Within HSE06@PBE, a (110)-oriented surface of stishovite (SiO2) (8.9 Å thick) is found to have a computed minimum direct band gap of 5.544 eV. Experiment gives bulk SiO2 (P42/mnm) an optical gap of 8.75 eV (single crystal, 290 K, optical absorption threshold). Within PET-MAD-S 1.6 (machine-learned potential), a (010)-oriented surface of SnSi3 (Fmm2, no. 42) (4.8 Å film with H-terminated surfaces) is found to have a surface energy referenced to the bulk and molecular H2 of 0.375 J/m².